DFT results

We ran PET-OMAD-S (machine-learned potential) on Mg<sub>2</sub>Li<sub>2</sub>AsP in P-4m2, #115 (m/n superlattice, m = 1, n = 1) and found that its mean lattice thermal conductivity at 300 K is 5.758 W/(m K), its lattice thermal conductivity across the c axis at 300 K is 5.978 W/(m K), its lattice thermal conductivity along the c axis at 300 K is 5.320 W/(m K) and its mean lattice thermal conductivity at 300 K with a single isotope of each element is 5.840 W/(m K).
We ran PET-OMat-S (machine-learned potential) on GaCd<sub>2</sub>CuTe<sub>4</sub> in I-42m, #121 and found that its mean lattice thermal conductivity at 300 K is 3.797 W/(m K), its lattice thermal conductivity across the c axis at 300 K is 3.843 W/(m K), its lattice thermal conductivity along the c axis at 300 K is 3.704 W/(m K) and its mean lattice thermal conductivity at 300 K with a single isotope of each element is 3.845 W/(m K).
We ran PET-OMat-S (machine-learned potential) on ZnMg<sub>5</sub>O<sub>6</sub> in R32, #155 and found that its mean lattice thermal conductivity at 300 K is 20.54 W/(m K), its lattice thermal conductivity across the c axis at 300 K is 14.97 W/(m K), its lattice thermal conductivity along the c axis at 300 K is 31.67 W/(m K) and its mean lattice thermal conductivity at 300 K with a single isotope of each element is 21.14 W/(m K).
We ran PET-MAD-S 1.6 (machine-learned potential) on Na<sub>4</sub>BrCl<sub>3</sub> in Pm-3m, #221 and found that its mean lattice thermal conductivity at 300 K is 2.588 W/(m K) and its mean lattice thermal conductivity at 300 K with a single isotope of each element is 2.604 W/(m K).
Experimentally, SnO2 (P42/mnm) has a thermal conductivity of 30.3 W/(m K) (ceramic, 311 K, 98% SnO2, bulk density 6.62 g/cm3) and a thermal conductivity of 98 W/(m K) (along c, 300 K). Experimentally, SnO2 (rutile, P42/mnm) has a thermal conductivity of 55 W/(m K) (in the basal plane). When anatase-type tin(IV) oxide in I4<sub>1</sub>/amd, #141 is calculated with PET-OMAD-S (machine-learned potential), the mean lattice thermal conductivity at 300 K is 18.52 W/(m K), the lattice thermal conductivity across the c axis at 300 K is 19.36 W/(m K), the lattice thermal conductivity along the c axis at 300 K is 16.85 W/(m K) and the mean lattice thermal conductivity at 300 K with a single isotope of each element is 18.94 W/(m K).
When GeSiC<sub>2</sub> in R3m, #160 (+1% [0001] uniaxial strain) is calculated with PET-OMAD-S (machine-learned potential), the mean lattice thermal conductivity at 300 K is 171.8 W/(m K), the lattice thermal conductivity across the c axis at 300 K is 197.4 W/(m K), the lattice thermal conductivity along the c axis at 300 K is 120.8 W/(m K) and the mean lattice thermal conductivity at 300 K with a single isotope of each element is 225.1 W/(m K).
When Pb<sub>5</sub>S<sub>4</sub>Se in C2/m, #12 is calculated with PBEsol (remark: doubtful), the mean lattice thermal conductivity at 300 K is 1.573 W/(m K) and the mean lattice thermal conductivity at 300 K with a single isotope of each element is 1.574 W/(m K).
We ran PET-OMat-S (machine-learned potential) on AlBP<sub>2</sub> in Pmn2<sub>1</sub>, #31 and found that its mean lattice thermal conductivity at 300 K is 54.83 W/(m K) and its mean lattice thermal conductivity at 300 K with a single isotope of each element is 55.54 W/(m K).